LuNiBi (F-43m), on the lattice of LuNiSb by PBE0 => calculated band gap 0.91 eV
monoclinic Rb₂SrPbBr₆ (P2₁/c), -1.2% uniaxial deformation along [100] by PBE0@PBE => calculated smallest direct gap 4.042 eV
cubic GeTe by DFT (PBEsol) => calculated smallest direct gap 0.167 eV
HgF2 (Fm-3m), at 2.5 GPa by GW (G₀W₀@PBE) => calculated band gap 2.61 eV
rhombohedral AsI₃ (R3̄) by DFT-LDA => electron effective mass 0.39 m_e
Mo6C5 (C2/m), +1.6% biaxial strain in the (001) plane, other dimensions held by PW91 => calculated band gap 0.00 eV
tetragonal ZrGeO₄ (I4̄m2), under biaxial strain of +1.5% in the (110) plane by rigid-ion Morse (force field) (remark: doubtful: it relaxed to a cell whose proportions differ from the given one's by over 8%) => volume 12.5 Å³/atom [lab value: unstrained ZrGeO4 (I41/a): volume = 10.41 Å³/atom (diffraction)]
trigonal Au₃CuSn₄ (P3̄m1), +2.4% uniaxial deformation along [11̄00] by DFT (PBEsol) => density of states within about 0.2 eV of the Fermi level 0.345 states/eV per atom, energy relative to the unstrained cell 1.718 meV/atom, uniaxial stress, positive in tension 1.088 GPa
tetragonal Pt₄CuAl₁₀ (I4/mmm), -2.4% uniaxial deformation along [110] by DFT (PBE) => lattice constant a 4.143 Å, lattice constant c 29.97 Å, density 7.195 g/cm³, mean distance to the nearest neighbour 2.550 Å, shortest distance from Pt to its first shell of neighbours 2.561 Å, longest distance from Pt to its first shell of neighbours 2.569 Å
trigonal Mg₃P₂ (P3̄m1), under biaxial strain of +1% in the (0001) plane by DFT (PBEsol) => lowest optical phonon at the zone centre (negative if imaginary) 155.7 cm⁻¹, mean electronic relative permittivity 9.381, long-wavelength refractive index (mean over directions) 3.063
rhombohedral Y₃AlO₆ (R3), under biaxial strain of +1.6% in the (0001) plane by DFT (PBEsol) => calculated smallest direct gap 4.283 eV
CuTlO2 (P63/mmc) by PW91 => volume 16.3 Å³/atom
tetragonal MoAl₂ (I4/mmm) by DFT (PBEsol) => density 5.493 g/cm³, mean distance to the nearest neighbour 2.671 Å, lattice constant a 3.218 Å, lattice constant c 8.750 Å, mean distance from the Mo site to its 14 nearest neighbours 2.871 Å
tetragonal BaCdPF (P4/nmm) by DFT (PBEsol) => lattice constant a 4.297 Å, lattice constant c 9.359 Å, density 5.760 g/cm³, mean distance to the nearest neighbour 2.652 Å [lab value: a = 4.33 Å (powder)]
YScAlN3 (Imm2), -1.2% uniaxial strain along [001] by DFT (PBEsol) (remark: doubtful) => electron effective mass 0.28 m_e
wurtzite AlN (P63mc), +0.8% uniaxial strain along [0001] by DFT-LDA => lowest optical phonon at the zone centre (negative if imaginary) 236.9 cm⁻¹
α-quartz SiO₂ (P3₁21), under biaxial strain of -1.5% in the (0001) plane by non-SCC DFTB (tight binding) => lowest optical phonon at the zone centre (negative if imaginary) 118.1 cm⁻¹
orthorhombic ordered In₀.₅Al₀.₅P₀.₂₅Sb₀.₇₅ (Pmm2) by DFT (PBE) => volume 30.2 Å³/atom
rhombohedral TiMoCSi (R3m) by PET-MAD-S 1.6 (machine-learned potential) => shear modulus (Hill average) 99.84 GPa, Young's modulus (Hill average) 252.7 GPa, elastic constant C11 278.3 GPa, elastic constant C12 99.82 GPa, elastic constant C13 132.0 GPa, elastic constant C33 351.4 GPa
monoclinic TaVSi₄ (P2) by DFT-LDA => density of states within about 0.4 eV of the Fermi level 0.380 states/eV per atom
ordered In₀.₅Ga₀.₅S, atomically thin sheet, under an in-plane biaxial strain of +2% by HSEsol (remark: doubtful) => electron affinity 4.50 eV
monoclinic CdNiV₃O₁₀ (C2/m) by PBE+U => lattice constant a 20.66 Å, lattice constant b 3.615 Å, lattice constant c 10.71 Å, β of the conventional cell 99.50 °
orthorhombic Mg₂ZnO₃ (Immm), -2.4% (010) biaxial strain, out-of-plane dimension fixed by DFT (PBEsol) => calculated smallest direct gap 3.854 eV
monoclinic ordered CdS₀.₂₅Se₀.₅Te₀.₂₅ (Pm), +2% (001) biaxial strain, out-of-plane dimension fixed by DFT-LDA (remark: doubtful: the gap is so narrow that the bands may be crossed or inverted) => calculated smallest direct gap 0.090 eV
trigonal ordered WSe₀.₂₅Te₁.₇₅ (P3m1), under biaxial strain of +2% in the (0001) plane by rev-vdW-DF2 => volume 25.6 Å³/atom
Na6FeB4O10 (P-1) by r2SCAN meta-GGA => magnetic moment 0.19 μB/atom
CsCl-type LiAu (Pm3̄m) by DFT (PBEsol) (remark: doubtful) => mean distance to the nearest neighbour 2.673 Å, mean distance from the Au site to its 8 nearest neighbours 2.673 Å
VCoSi (F-43m), +1% uniaxial strain along [001] by DFT (PBE) => volume 13.3 Å³/atom [lab value: unstrained VCoSi (Pnma): volume = 12.23 Å³/atom (293 K, diffraction)]
LiCdSn (P63/mmc), on the lattice of LiMgSn by WC => calculated band gap 0.00 eV
monoclinic ordered Ga₁.₅Al₀.₅O₃ (Cm), under biaxial strain of -1.5% in the (001) plane by DFT (PBEsol) => lattice constant a 11.97 Å, lattice constant b 2.961 Å, lattice constant c 5.829 Å, density 5.500 g/cm³, mean distance to the nearest neighbour 1.849 Å, shortest distance from Ga to its first shell of neighbours 1.827 Å
trigonal ordered GaSe₀.₂₅S₀.₇₅ (P3̄m1), ordered, space group P3̄m1, 0% unlike pairs by PET-OMat-S+D3(BJ) (machine-learned potential) => energy relative to the P3m1 order 0.048 meV/atom
cubic Sr₂InVO₆ (Fm3̄m) by r2SCAN meta-GGA (remark: doubtful: it includes the strain energy of another functional's geometry) => formation energy -2.73 eV/atom